{"compound": "Ba2LaSbO6", "space_group": "R-3", "observed": "static permittivity = 15.8 (polycrystal, resonant modes of a filled microwave cavity)", "method": "PBEsol", "ε(0)": 23.7}
{"compound": "wurtzite MgO", "space_group": "P63mc", "system": "at 3 GPa", "observed": "MgO (Fm-3m) at ambient pressure: volume = 9.35 Å³/atom (300 K, diffraction)", "method": "PBEsol+D3", "average volume per atom [Å3/atom]": 10.8}
{"compound": "CuPt-ordered In2PAs", "space_group": "R3m", "system": "+1% biaxial strain in the (0001) plane", "method": "PBEsol", "remark": "doubtful: the gap is so narrow that the bands may be crossed or inverted", "theoretical E_gap [eV]": 0.03}
{"compound": "TiZnGa2", "space_group": "#123", "system": "under uniaxial strain of +1% in the [001] direction", "method": "PBE", "mean strain normal to the load axis [%]": -0.220}
{"compound": "AuMgPt4", "space_group": "#174", "method": "LAK", "theoretical E_gap [eV]": 0.00}
{"compound": "TiTa2NbO8", "space_group": "#71", "method": "PBE", "density of states within about 0.4 eV of the Fermi energy [states/eV per atom]": 0.522}
{"compound": "ordered Zr0.5Hf0.5O2", "space_group": "#30", "method": "PBEsol", "theoretical E_gap [eV]": 4.42}
{"compound": "SrTi2HfO6", "space_group": "#155", "method": "SevenNet-0 (machine-learned potential)", "E_form [eV/atom]": -2.98}